Computed values

MgCdCu3Al (space group P6_3mc) by HSE12 → atomic volume 15.0 Å3/atom
In3BN4 (space group Imm2) by DFT (PBEsol) → atomic volume 13.3 Å3/atom
wurtzite GaAs (space group P6_3mc), +3% biaxial strain in the (11-20) plane by PET-OMAD-S (machine-learned potential) → atomic volume 23.7 Å3/atom [observed: unstrained GaAs (F-43m): volume = 22.59 Å³/atom (diffraction)]
SrHfN2O8 (space group P-3) by DFT (PBEsol) → atomic volume 11.4 Å3/atom